First-principles data

A Cu-for-Ge substitution in thortveitite-type scandium digermanate (space group C2/m) (16.7% Cu-doped) was studied in HSE06, where its lattice parameter a equals 6.416 Å, its b equals 8.801 Å, its lattice parameter c equals 4.963 Å, its mean distance between the dopant and its 4 nearest neighbours equals 1.842 Å and its ΔV_atom/V_atom equals 0.283 %.
Within r2SCAN, a Zr-for-Ti substitution in orthorhombic TiPtSi (space group Pnma) (1 in every 8 substituted) is found to have a lattice parameter a of 6.393 Å, a b of 3.808 Å, a lattice parameter c of 7.374 Å, a mean distance between the dopant and its 15 nearest neighbours of 2.986 Å and a ΔV_atom/V_atom of 1.424 %.
Within rVV10, monoclinic SnI2 (stannous iodide) (space group C2/m) is found to have a lattice parameter a of 14.30 Å, a b of 4.494 Å and a lattice parameter c of 11.06 Å. Experiment gives it a = 14.17, b = 4.535 Å (X-ray diffraction, on the paper's own axes).
Within r2SCAN, a Zr-for-vanadium substitution in cubic hafnium vanadate (space group Pa-3) (1 in every 8 substituted) is found to have a lattice parameter a of 8.933 Å, a mean distance between the dopant and its 4 nearest neighbours of 1.940 Å and a ΔV_atom/V_atom of 2.043 %.